Ir1 Rh1 Si2 (P2₁/m, #11), (010)-plane biaxial strain: +0.5% | SCAN (remark: doubtful: the average over energy may be far from the value at the Fermi level itself, and can even change the other way) | density of states within about 0.2 eV of the Fermi level 0.309 states/eV per atom
Li2MoTe4 (I-42m), at 3 GPa | HSE06 | calculated band gap 0.28 eV
iodide of Millon's base (Hg₂NI) | LDA | calculated smallest direct gap 0.724 eV
Cd1 Zn1 Zr4 (P4/nmm, #129) | PBEsol | formation energy -0.16 eV per atom
NaLi2Rh3O6 (R-3) | PBEsol | lowest optical phonon at the zone centre (negative if imaginary) -61.89 cm⁻¹ | mean electronic relative permittivity 6.985 | long-wavelength refractive index (mean over directions) 2.643
Au2 Cu1 (Cmcm, #63) | rMS-RPBEl | density of states within about 0.4 eV of the Fermi level 0.290 states/eV per atom
Ag2 Cd1 Ge1 S1 Te3 (Cm, #8), ordered, space group Cm, 50% unlike pairs | PET-OMat-S (machine-learned potential) | shear modulus (Hill average) 13.11 GPa | Young's modulus (Hill average) 35.39 GPa | highest zone-centre vibration of the computed cell 332.8 cm⁻¹ | energy relative to the P1 order with 67% unlike pairs 3.318 meV/atom | Poisson's ratio (Hill average) 0.350 | longitudinal speed of sound in a polycrystal 3.203 km/s
Nb1 V10 W1 (P2/m, #10) | r2SCAN+SOC | density of states within about 0.4 eV of the Fermi level 1.434 states/eV per atom
Cr5 Ti1 Tl2 (P4̄m2, #115) | PBEsol | volume 14.3 Å³ per atom
27H-SiC (P3m1, #156), [112̄0] axis strained uniaxially by +0.5% | HSE06 | calculated band gap 2.80 eV [observed: unstrained SiC (4H, P63mc): band gap = 3.2 eV (scanning tunnelling spectroscopy)]
Al1 Au1 Se4 Si1 (I4̄, #82) | TASK | hole mass (harmonic mean over directions) 1.044 m_e
theta-Al₂O₃, [100] axis strained uniaxially by +3.6% | mBJ | calculated smallest direct gap 6.685 eV [observed: unstrained Al2O3 (α, R-3c): band gap = 8.7 eV (single crystal)]
Cr1 Pt3 Ti4 (P4/mmm, #123) | PET-OMat-S (machine-learned potential) | lowest optical phonon at the zone centre (negative if imaginary) 49.56 cm⁻¹
Au3AgIn3Sb2 (I-4m2), -3% biaxial strain in the (110) plane | r2SCAN | strain normal to the (110) plane 4.524 %
Au2 Ge1 Se3 (Cmc2₁, #36), (100)-plane biaxial strain: +1.5% | rev-vdW-DF2 | mean electron effective mass 0.31 electron masses
Ba2 O9 Sr1 Zr3 (Pmm2, #25) | rigid-ion Morse (force field) (remark: doubtful) | volume 14.6 Å³ per atom